Computed values

LiNbIrAl (F4̄3m, #216) / MACE-MPA-0+D3(BJ) (machine-learned potential) / frequency of the lowest Γ-point optical mode (negative values denote imaginary frequencies) 169.8 cm^-1
Cs4KNaAs2 (P-6m2) / PBEsol / ΔEf -0.32 eV per atom
Pd₅Sn (R32, #155), point defect V_Sn[0], supercell size: 24 atoms / PBEsol / mean density of states in a window of roughly ±0.4 eV centred on EF 1.170 states/eV per atom
Mg₂IrSi₂(100) slab (P4/mbm, #127), 15.5 Å thick film / PBEsol / workfunction 4.16 eV
InNiO₃ (R3c, #161) / PBEsol / elastic stiffness constant C44 65.73 GPa / highest spin moment of any atom 0.601 μB / νH 0.331 / polycrystalline P-wave velocity 6.120 km s⁻¹ / speed of sound (shear waves, polycrystal) 3.076 km s⁻¹ / Debye characteristic temperature from elastic data 471.1 K
LaIrO₅ (C2/c, #15), point defect N_O (site 1 of 3), 10% N doping / HISS (remark: doubtful: the cell isn't fully relaxed) / mean density of states in a window of roughly ±0.4 eV centred on EF 0.022 states/eV per atom / spin polarisation in the vicinity of the Fermi level 67.68 % / total magnetic moment per cell 3 μB / highest spin moment of any atom 0.829 μB
CaNi₄O₈ (R3̄m, #166) / HSE06 / calculated widest gap in the density of states around EF 1.517 eV / calculated HOMO-LUMO energy gap ΔEHL 1.517 eV / highest spin moment of any atom 1.732 μB
URhIn (P6̄2m, #189) / r2SCAN / total magnetic moment per atom 0.76 μ_B/atom
Y₅Rh₂Ag (Fmmm, #69), point defect Cu_Ag, 1 of 4 replaced / LDA / mean density of states in a window of roughly ±0.4 eV centred on EF 0.934 states/eV per atom
CoNi3Al4 (Pmmm), Zn substituting for Al (next to 4 Co and 4 Ni), 1 in 16 / HSE12s / mean density of states in a window of roughly ±0.4 eV centred on EF 0.302 states/eV per atom
Cd4HgSeTe4 (Cm) / PBE0-1/3 / calculated widest gap in the density of states around EF 1.911 eV / calculated HOMO-LUMO energy gap ΔEHL 1.911 eV
MnTa2F12, neutral F vacancy (site 6 of 6) in a sheet, 30-atom cell / optB88-vdW / E_vac − E_CBM 4.46 eV
Ba3LaO4 (C2/m), neutral O vacancy (next to 5 Ba and 1 La), 32-atom cell, from the pure elements / PBEsol / energy of formation 6.33 eV
HfPd₄In₃(100) slab (I4/mmm, #139), 6.9 Å thick film / PBEsol / surface energy 1.19 J m⁻²
barium bismuth oxyborate (C2/m, #12) / HSE03 / conduction-band effective mass 0.76 mₑ
MgZnPbSnTe₄ (P2/m, #10) / PBEsol / VRH shear modulus G 22.41 GPa / VRH Young's modulus 58.53 GPa / νH 0.306 / polycrystalline P-wave velocity 3.426 km s⁻¹ / speed of sound (shear waves, polycrystal) 1.811 km s⁻¹ / Debye characteristic temperature from elastic data 198.2 K
LaZrTe3 (C2/m), W substituting for Zr, 1 in 6 / PBEsol / substitution energy E_sub 2.84 eV
wurtzite-stannite copper zinc silicon selenide, point defect In_Zn, 1 of 4 replaced / PBEsol / substitution energy E_sub 1.22 eV
TiRu₃Al₂(010) slab (Cmmm, #65), 19.0 Å thick film / HSE06 / workfunction 4.71 eV
Sr₄TiCoO₈ (Cmmm, #65), point defect As_O (next to 1 Co), 1 of 16 replaced / PBEsol / mean density of states in a window of roughly ±0.4 eV centred on EF 0.396 states/eV per atom / spin polarisation in the vicinity of the Fermi level -21.69 % / total magnetic moment per cell 0.963 μB / highest spin moment of any atom 0.285 μB
SrInP(100) slab (Pnma, #62), 3.7 Å thick film / r2SCAN / surface energy 0.60 J m⁻²
ZnPS₃, point defect V_P[0] in a sheet, supercell size: 30 atoms / r2SCAN / total magnetic moment per cell 1 μB / highest spin moment of any atom 0.184 μB
Zr₂InN MAX phase, point defect B_N, 1 of 8 replaced / PBEsol / mean density of states in a window of roughly ±0.4 eV centred on EF 0.387 states/eV per atom
ordered Cd₀.₅Zn₀.₅S₀.₅Se₀.₅ (Pmn2₁, #31) / mBEEF / calculated widest gap in the density of states around EF 1.960 eV / calculated HOMO-LUMO energy gap ΔEHL 1.960 eV; vs experimental value: Cd0.5Zn0.5S0.5Se0.5 (wurtzite, P63mc): band gap = 2.43 eV (film, 300 K, optical transmission)
Mg3Zn3Ga2 (Cmcm), (110) surface, 7.7 Å film / r2SCAN / workfunction 3.72 eV
Sn2Ge4TeS5 (Pm) / PBEsol / ΔEf -0.27 eV per atom
Sr₂CaIr (Pnma, #62) / PET-OMat-S (machine-learned potential) / ΔEf -0.22 eV per atom
Cu4ZnCdGe2Te8 (C2) / PET-MAD-S 1.6 (machine-learned potential) / VRH shear modulus G 21.30 GPa / VRH Young's modulus 55.94 GPa / max. Γ phonon freq. (computed cell) 208.1 cm^-1 / energy relative to the composition-weighted average of Cu₂CdGeTe₄ and Cu₂ZnGeTe₄ in their C2 forms 2.404 meV/atom / νH 0.313 / polycrystalline P-wave velocity 3.635 km s⁻¹
Co2Cu5 (C2/m), (100) surface, 12.3 Å film / PBEsol / average nearest-neighbor distance 2.422 angstrom / height difference between the highest and lowest nuclei in the film 11.58 angstrom / min. internuclear distance 2.311 angstrom
zircon-type EuCrO₄(110) slab, 7.7 Å thick film / HISS / highest spin moment of any atom 5.967 μB
Y4ScS4 (I4/m) / r2SCAN / mean density of states in a window of roughly ±0.2 eV centred on EF 0.616 states/eV per atom
MgY4Zn2Al (R-3m), (10-10) surface, 5.9 Å film / HSEsol / calculated electronic band gap 0.00 eV